{"compound": "La8Pt2Se2TeS3", "space_group": "C2/m", "system": "-2.25% biaxial strain in the (100) plane", "method": "hybrid DFT (HSE06)", "calculated band gap Eg [eV]": 0.00}
{"compound": "C8H9NOS", "space_group": "P-1, #2", "system": "at a pressure of 3 GPa", "method": "SCAN+rVV10", "calculated band gap Eg [eV]": 3.62}
{"compound": "In2AlSb3", "space_group": "Cmcm, #63", "method": "DFT (PBEsol)", "calculated band gap Eg [eV]": 0.00}
{"compound": "TaNb2W5", "space_group": "Fmmm, #69", "method": "DFT (PBEsol)", "calculated band gap Eg [eV]": 0.00}
{"compound": "BaBi2HfO6", "space_group": "R3", "system": "+1.5% shear strain between [0001] and [1-100]", "method": "hybrid DFT (HSE06)", "calculated band gap Eg [eV]": 4.08}
{"compound": "brannerite-type ZnV2O6", "system": "ε_biax = +1.5% in the (010) plane", "method": "MS1", "calculated band gap Eg [eV]": 2.53, "experimental value": "unstrained ZnV2O6 (C2/m): band gap 2.09 eV (powder, diffuse reflectance)"}
{"compound": "SnBrCl", "space_group": "Cmmm, #65", "method": "HSE06@PBE", "calculated band gap Eg [eV]": 2.24}
{"compound": "C4H6N2O4", "space_group": "P-1, #2", "system": "at a pressure of 3 GPa", "method": "HSE06+D3(BJ)", "calculated band gap Eg [eV]": 4.50}